BaCu2O4 (space group C2/m)
functional: r2SCAN+U
energy of formation: -1.38 eV per atom

SnSe (tin selenide) (space group P2_13)
functional: r2SCAN meta-GGA
energy of formation: -0.41 eV per atom
experimental value: SnSe (Pnma): formation enthalpy = -88.7 kJ/mol

Ag4Cd7La (space group I-4)
functional: r2SCAN meta-GGA
energy of formation: -0.18 eV per atom

CsPbF3 (cesium lead fluoride) (space group Amm2)
functional: r2SCAN+rVV10
energy of formation: -2.73 eV per atom

MnS2Zn (space group P-4m2)
functional: r2SCAN meta-GGA
energy of formation: -1.05 eV per atom

MgGe3P2 (space group I-4m2)
functional: r2SCAN meta-GGA
energy of formation: -0.20 eV per atom

CuSiY (space group P6_3/mmc)
functional: r2SCAN meta-GGA
energy of formation: -0.74 eV per atom

Po3Se4 (space group P-1)
functional: r2SCAN+rVV10
energy of formation: -0.03 eV per atom

ZrTiNb2O6N2 (space group P-1)
functional: r2SCAN meta-GGA
energy of formation: -2.69 eV per atom

Pr2OCl3 (space group C2/m)
functional: r2SCAN+rVV10
energy of formation: -2.93 eV per atom

Au3SbSn2 (space group P6_3/mmc)
functional: r2SCAN+rVV10
energy of formation: -0.08 eV per atom

HgK2 (space group Cmcm)
functional: r2SCAN meta-GGA
energy of formation: -0.12 eV per atom

BBe16C7 (space group Fm-3m)
functional: r2SCAN meta-GGA
energy of formation: -0.22 eV per atom

GeHgS4Zn (space group I-4)
functional: r2SCAN+rVV10
energy of formation: -0.51 eV per atom

Cs2S (cesium sulfide) (space group P-3m1)
functional: HSE06+D3
energy of formation: -1.12 eV per atom
experimental value: Cs2S (Pnma): formation enthalpy = -359.8 kJ/mol (298.15 K, National Bureau of Standards evaluated thermochemical table)

Ca2CuO3 (dicalcium cuprate) (space group Immm)
functional: r2SCAN+U+rVV10
energy of formation: -2.49 eV per atom

La4Sb3 (space group I4/mmm)
functional: DFT (PBEsol)
energy of formation: -1.11 eV per atom
experimental value: La4Sb3 (I-43d): formation enthalpy = -832.1 kJ/mol (300 K, direct-reaction isoperibol calorimetry)

GaLaN2 (space group Pna2_1)
functional: r2SCAN meta-GGA
energy of formation: -0.99 eV per atom

Mg2O3Ti (space group P31m)
functional: r2SCAN meta-GGA
energy of formation: -2.81 eV per atom

B3Ge (space group Imma)
functional: HSE06 hybrid DFT
energy of formation: -0.01 eV per atom

Li2MgPd2 (space group R-3m)
functional: rev-vdW-DF2
energy of formation: -0.47 eV per atom

Ga2TeS4 (space group I4/m)
functional: HSE06+D3
energy of formation: -0.56 eV per atom

O5TeZn2 (space group Cmcm)
functional: r2SCAN meta-GGA
energy of formation: -1.34 eV per atom

AlGa3Se3Te (space group Cm)
functional: r2SCAN+D4
energy of formation: -0.65 eV per atom